Computed values

We ran PBEsol+SOC on AlWB (Cmcm, no. 63) and found that its phonon-limited resistivity at 300 K is 24.0 μΩ cm. When Ni4ScSi (Cmmm, no. 65) is calculated with DFT-r2SCAN, the phonon-limited resistivity at 300 K is 15.0 μΩ cm. When ε-SnAg3 (Pmmn, no. 59) is calculated with PBEsol+SOC, the phonon-limited resistivity at 300 K is 9.0 μΩ cm. In the lab, it shows a resistivity of 12.5 μΩ cm (Cu3Ti type (oP8)). We ran DFT-r2SCAN on Mg2IrAg2 (I4/mmm) and found that its phonon-limited resistivity at 300 K is 6.3 μΩ cm. When HfY3N4 (Cmmm, no. 65) is calculated with PBEsol+SOC, the phonon-limited resistivity at 300 K is 14.0 μΩ cm. We ran PBEsol+SOC on IrRhLa (Imma, no. 74) and found that its phonon-limited resistivity at 300 K is 66.0 μΩ cm. When Nb5N6 (P63/mcm, no. 193) is calculated with DFT-r2SCAN, the phonon-limited resistivity at 300 K is 150.0 μΩ cm. We ran PBEsol+SOC on Sc3Sb2Te (P63/mmc) and found that its phonon-limited resistivity at 300 K is 27.0 μΩ cm. We ran DFT-PBEsol on monoclinic Cr3Te4 and found that its phonon-limited resistivity at 300 K is 55.0 μΩ cm. When it is measured, the resistivity is 1000 μΩ cm (300 K). We ran DFT-r2SCAN on Sn3PdBa (I4mm, no. 107) and found that its phonon-limited resistivity at 300 K is 20.0 μΩ cm. We ran DFT-PBEsol on Sr3MnN3 (P63/m) and found that its phonon-limited resistivity at 300 K is 190.0 μΩ cm. We ran DFT-r2SCAN on InTi2N (P63/mmc, no. 194) and found that its phonon-limited resistivity at 300 K is 34.0 μΩ cm.